Within GGA-PBEsol, B₂NP in R3m is found to have a shear modulus (VRH average) of 177.5 GPa, an E_VRH of 420.9 GPa, an elastic modulus C11 of 426.3 GPa, an elastic modulus C12 of 110.2 GPa, an elastic modulus C13 of 86.42 GPa and an elastic modulus C33 of 606.0 GPa.
AgBeCuGeS₄ in I4̄ was studied in GW (G0W0@r2SCAN), where its calculated lowest direct band-gap energy E_dir equals 1.580 eV.
Ni₂O₄Si spinel was studied in GGA-PBEsol, where its formation energy per atom equals -1.55 eV per atom. In experiments on it, the formation enthalpy is -328 kcal/mol (spinel, 298 K).
Ir2MnGa in P4/mmm was studied in HSE, where its density of electronic states g(E) within roughly 0.2 eV on either side of the Fermi level equals 0.230 states/eV per atom, its spin polarization ratio near the Fermi energy equals 46.09 % and its largest local magnetic moment (spin contribution) equals 4.211 μB.
Within MACE-MPA-0 (machine-learned potential), the Cu-Ir-Ni-Al compound CuIrNi₂Al₄ in Pmm2 is found to have a formation energy per atom of -0.62 eV per atom.
Within r2SCAN+D3(BJ), AsMg₄P₂Rb in P4/mmm is found to have a formation energy per atom of -0.79 eV per atom.
Within PBE0, BeO (beryllium oxide) in Pm3̄n (P = 10 GPa) is found to have a calculated lowest direct band-gap energy E_dir of 8.019 eV. Experiment gives BeO (P63mc) at ambient pressure a band gap of 10.6 eV.
Sr₃CaBr₈ (strontium calcium bromide) in I4/mmm was studied in PET-MAD-S 1.6 (machine-learned potential) (remark: without LO-TO splitting), where its highest-frequency Γ mode without LO–TO splitting equals 164 cm⁻¹.
Within HSE, SrAl₂C₂ (strontium aluminum carbide) in P3̄m1 is found to have a calculated band-gap energy of 1.13 eV.
Within TPSS, TiAl₂Si (titanium aluminum silicide) in I4̄m2 is found to have a density of electronic states g(E) within roughly 0.2 eV on either side of the Fermi level of 0.230 states/eV per atom and a ⟨v_F⟩ of 2.886 10⁵ m/s.
full-Heusler GaNbRu₂ was studied in HSE, where its atomic volume equals 14.4 Å^3/atom.
Within HSEsol, Cu₂InO₂ScTe₂ in P4mm is found to have a lowest q = 0 optical phonon frequency ν_opt (minus sign if imaginary) of 21.14 cm⁻¹.
Within r2SCAN+rVV10, Ga3AlPBi3 in Pmm2 (remark: doubtful: it includes the strain energy of another functional's geometry) is found to have a formation energy per atom of -0.08 eV per atom.
Within r²SCAN, MgGa₂Se₄ (magnesium gallium selenide) in P4̄2m is found to have a formation energy per atom of -0.92 eV per atom.
Within r2SCAN+D3(BJ), Ca₄Bi₆O₁₃ (calcium bismuth oxide) in Amm2 (P = 20 GPa) is found to have a calculated lowest direct band-gap energy E_dir of 2.125 eV. As measured, Ca4Bi6O13 (Amm2) at ambient pressure has a band gap of 2.82 eV (powder, diffuse reflectance).
InGaAlAs₃ (indium gallium aluminum arsenide) in Cc (in the InGaAlP₃ lattice) was studied in GGA-PBEsol (remark: doubtful), where its static relative permittivity equals 12.9.
PdAlO₂ (palladium aluminum oxide) in P6₃/mmc was studied in optPBE-vdW, where its density of electronic states g(E) within roughly 0.2 eV on either side of the Fermi level equals 0.134 states/eV per atom.
InSi in Cmcm was studied in GGA-PBEsol (remark: without LO-TO splitting), where its highest-frequency Γ mode without LO–TO splitting equals 280 cm⁻¹.
BeBiCa₂Sb in Cmc2₁ was studied in PET-OMAD-S+D3(BJ) (machine-learned potential) (remark: without LO-TO splitting), where its highest-frequency Γ mode without LO–TO splitting equals 391 cm⁻¹.
Within vdW-DF, the Ta-V-Pt compound TaVPt₆ in Cmmm ((001) biaxial strain, ε_∥ = +2.4%, ε_⊥ = 0) is found to have a density of electronic states g(E) within roughly 0.2 eV on either side of the Fermi level of 0.647 states/eV per atom, a spin polarization ratio near the Fermi energy of 28.91 % and a largest local magnetic moment (spin contribution) of 1.318 μB.
Within GGA-PBEsol, BaCaMo₄O₈ (barium calcium molybdenum oxide) in Amm2 (uniaxial [001] strain of +3.6%, laterally clamped) (remark: without LO-TO splitting) is found to have a highest-frequency Γ mode without LO–TO splitting of 594 cm⁻¹.
MgZn₃Se₄ (magnesium zinc selenide) in P3m1 (in the MgZn₃S₄ lattice) was studied in evGW0@r2SCAN, where its calculated band-gap energy equals 3.73 eV.
hexagonal FeGe in P6/mmm (-3% biaxial strain parallel to (101̄0)) was studied in AM05+SOC, where its density of electronic states g(E) within roughly 0.2 eV on either side of the Fermi level equals 0.905 states/eV per atom, its largest local magnetic moment (spin contribution) equals 1.412 μB and its largest orbital moment magnitude on any atom equals 0.049 μB. As measured, unstrained FeGe (hexagonal, P6/mmm) has an ordered moment of 1.67 μB (for Fe, 4.2 K).
BrCd₂Cl₃ in Pmm2 was studied in PET-OMat-S+D3(BJ) (machine-learned potential) (remark: without LO-TO splitting), where its highest-frequency Γ mode without LO–TO splitting equals 236 cm⁻¹.
Within SCAN+rVV10, the Ba-Mg-Al compound Ba₄MgAl in P4/mmm is found to have an atomic volume of 46.4 Å^3/atom.
Cd₄SeTe₃ in I4̄2m was studied in r2SCAN+D3(BJ)-ATM, where its calculated lowest direct band-gap energy E_dir equals 1.114 eV.
RbBiSTe in R3m was studied in GW (G0W0@r2SCAN), where its calculated lowest direct band-gap energy E_dir equals 2.254 eV.
Within DFT-LDA, SnPtS2Se2 in C2/m (+1.6% uniaxial strain along [001], other dimensions held) is found to have a calculated band-gap energy of 0.28 eV.
Within DFT-LDA, C2BiO3 in C2/m (remark: doubtful: it relaxed to a cell whose proportions differ from the given one's by over 8%) is found to have an atomic volume of 13.2 Å^3/atom.
Within HISS, Cd₂MnSe₃ (cadmium manganese selenide) in P6₃mc (remark: not the ground state) is found to have a magnetic moment of 0.83 μ_B/atom.
Within SG4, Co₄CdInGe₄ (cobalt cadmium indium germanide) in C2/m is found to have a density of electronic states g(E) within roughly 0.4 eV on either side of the Fermi level of 0.704 states/eV per atom.
Within HSE, BaSe₂Te in Cc (remark: doubtful: it relaxed to a cell whose proportions differ from the given one's by over 8%) is found to have a calculated lowest direct band-gap energy E_dir of 2.462 eV, a reciprocal of the direction-averaged inverse hole effective mass of 0.775 m0, a shear modulus (VRH average) of 7.98 GPa, an E_VRH of 20.84 GPa, a VRH Poisson's ratio of 0.306 and a polycrystalline longitudinal sound velocity of 2.501 km s⁻¹.